Computed values

Task: estimate the PET-MAD-S 1.6 (machine-learned potential) result for Cd2HgSe2Te (Imm2).
Answer: incompressibility 44 GPa

Q: What does r2SCAN give for ordered MgPtAl0.5Ga0.5 (P-3m1) ((2,2) superlattice)?
A: The calculated VBM–CBM gap is 0.0 eV.

Q: What does LDA give for CuAuS2F2 (P2/c) ((2,2) superlattice)?
A: The E_f is -0.7 eV per atom.

Q: What does r²SCAN+SOC give for Ti2Al3Pt3 (R-3m) ((2,2) superlattice) (remark: doubtful: the average over energy may be far from the value at the Fermi level itself, and can even change the other way)?
A: The N(E) within ~0.4 eV of EF is 0.592 states/eV per atom.

Task: estimate the mBJ result for B2AsP (P-4m2) ((3,3) superlattice).
Answer: threshold energy for strong absorption (10 per micrometer) 4.030 eV, R(589 nm) 25.12 %, n(589 nm) 3.009, Im(ñ) at 589 nm 0.001, n(193 nm) 3.950 and Im(ñ) at 193 nm 3.768

Measurements on AlAg (R-3m) find a volume of 17.18 Å³/atom (diffraction).
Task: estimate the HSE06 result for AlAg (P-6m2) ((3,3) superlattice).
Answer: V/N 17 Å^3/atom

Task: estimate the HLE17 result for ordered La2Se1.5S1.5 (Pm) ((1,1) superlattice).
Answer: threshold energy for strong absorption (10 per micrometer) 1.613 eV, R(589 nm) 27.94 %, n(589 nm) 2.865, Im(ñ) at 589 nm 0.982, n(193 nm) 2.256 and Im(ñ) at 193 nm 1.787

Q: What does PBEsol give for ordered Hg0.5Cd0.5Se (I-42d)?
A: The E_f is -0.4 eV per atom.

In the lab, CuAl (C2/m) shows a band gap of 0 eV (metallic, no gap).
Task: estimate the PBEsol result for CuAl (Pm-3m).
Answer: calculated VBM–CBM gap 0.0 eV

Task: estimate the r2SCAN result for TiCo2CuAlGa (Pmc21) (2 + 2 superlattice).
Answer: ρ_calc 7.297 g/cm³, nearest-neighbor distance averaged over all atoms 2.473 angstrom, unit-cell parameter a 2.918 angstrom, b lattice parameter 8.175 angstrom, length of lattice vector c 12.44 angstrom and mean nearest-neighbour (NN) distance of aluminum for a coordination number of 14 2.691 angstrom

Task: estimate the LDA result for Sr2Ag4ZnGe3 (P-4m2).
Answer: calculated VBM–CBM gap 0.0 eV

Q: What does MACE-MPA-0 (machine-learned potential) give for Co8NiPd (Pmmn) ((2,2) superlattice)?
A: The E_f is 0.0 eV per atom.

Q: What does LDA give for HfVNi2Ge2 (Pmm2) (1 + 1 superlattice)?
A: The magnetization M is 0.0 μB/atom.

Q: What does PBEsol give for ordered Pd2AgZn0.5Hg0.5 (Pmmm) ((3,3) superlattice)?
A: The N(E) within ~0.4 eV of EF is 0.257 states/eV per atom.

Task: estimate the r2SCAN result for PtMn4 (I4/m) (remark: not the ground state; doubtful).
Answer: V/N 11 Å^3/atom

Task: estimate the HISS result for a nanosheet of SnHgSe2 (bilayer, parallel stacking, Se over Se).
Answer: calculated VBM–CBM gap 0.3 eV

Task: estimate the LDA result for PtAuAg2 (R3m).
Answer: N(E) within ~0.4 eV of EF 0.371 states/eV per atom

Q: What does PET-OMat-S (machine-learned potential) give for Ta3FeNi (Cmmm) ((1,1) superlattice)?
A: The V/N is 15 Å^3/atom.

Q: What does PBEsol give for La2Rh2B2CN (P4mm) ((1,1) superlattice)?
A: The V/N is 14 Å^3/atom.

Task: estimate the LDA result for cubic perovskite lanthanum aluminate.
Answer: conduction-band effective mass 0.51 m_0

Task: estimate the SevenNet-0 (machine-learned potential) result for Ti2AlO (P63/mmc).
Answer: elastic tensor component C44 58.47 GPa, Poisson's ratio (Hill) 0.360, polycrystalline longitudinal sound velocity 6.627 km/s, S-wave velocity of the polycrystalline material 3.099 km/s and Debye temperature (elastic) 440.8 K

Task: estimate the PET-MAD-S 1.6 (machine-learned potential) result for ε1-copper germanide.
Answer: E_f 0.0 eV per atom

Task: estimate the LDA result for MgPb2SnS4 (C2/m) (remark: doubtful: it includes the strain energy of another functional's geometry).
Answer: E_f -0.9 eV per atom

Task: estimate the BEEF-vdW result for CoSeS (Pmn21).
Answer: magnetization M 0.3 μB/atom